Calculated properties

Compound	Space group	System	measured	Method	Remark	Result
Al2Re	P-3m1	-	-	SevenNet-l3i5 (machine-learned potential)	-	formation energy per atom -0.29 eV/atom
GaAl2N3	P3m1	-1% biaxial strain in the (11-20) plane	GaAl2N3 (alloy, P63mc): refractive index 2.211 (film, along c, prism coupling at 632.8 nm)	PBEsol	-	lowest optical phonon frequency at Γ (imaginary shown as negative) 143.3 cm^-1; average ε∞ 4.946; mean long-wavelength refractive index 2.224
β-Pd3Mg	-	-	-	PBEsol	doubtful	Fermi velocity averaged over the Fermi surface 3.560 10⁵ m/s
Pd4Ni3	R-3m	-	-	MACE-MPA-0 (machine-learned potential)	-	bulk elastic modulus 170 GPa
ordered Sn0.25Si0.75	Fmm2	-	-	PBE+D2	doubtful: so small a gap may close between the k-points	calculated E_gap 0.08 eV
magnesium metagermanate	I4/mcm	-	MgGeO3 (Pbca): optical gap 5.68 eV (polycrystal, 295 K, diffuse reflectance)	LAK	-	calculated min. direct gap 3.141 eV
Mo4Se7S	-	sheet, +2% biaxial strain in its plane	-	PBE	doubtful	VBM depth below vacuum 5.32 eV
ordered Rb0.5K0.5CaF3	Fm-3m	+3% uniaxial strain along [001]	-	HSE06@PBE	-	calculated min. direct gap 8.438 eV
fluorite-type niobium dihydride	Fm-3m	-	volume 7.92 Å³/atom (diffraction)	PBE	-	atomic volume 7.9 Å³/atom
HfNiGeSi	Pmn21	-	-	AM05	-	density of states N(E) averaged over approximately EF ± 0.2 eV 0.315 states/eV per atom
antiperovskite Ti3InC	-	-	-	PBE	-	formation energy per atom -0.59 eV/atom
cubic silver oxide	-	-1.6% biaxial strain in the (001) plane	unstrained Ag2O (Pn-3m): band gap 1.2 eV (approximate value)	HSE06	-	calculated E_gap 1.19 eV
Pb2ZrTiO6	P4/mmm	at 9 GPa	-	PBE	-	atomic volume 13.0 Å³/atom
PbZrSe2Te	-	2D sheet	-	rVV10	-	average nearest-neighbour interatomic distance 2.814 angstrom; separation of the outermost nuclei along the surface normal 7.927 angstrom; lattice constant a 4.012 angstrom; ⟨dNN⟩ (Zr site, 6-fold coordination) 2.851 angstrom
In5GaPAs5	Cm	-	-	MACE-MPA-0 (machine-learned potential)	-	formation energy per atom -0.26 eV/atom
RbAu	Pm-3m	-4.5% biaxial strain in the (001) plane, other dimensions held	-	r²SCAN	-	calculated min. direct gap 1.480 eV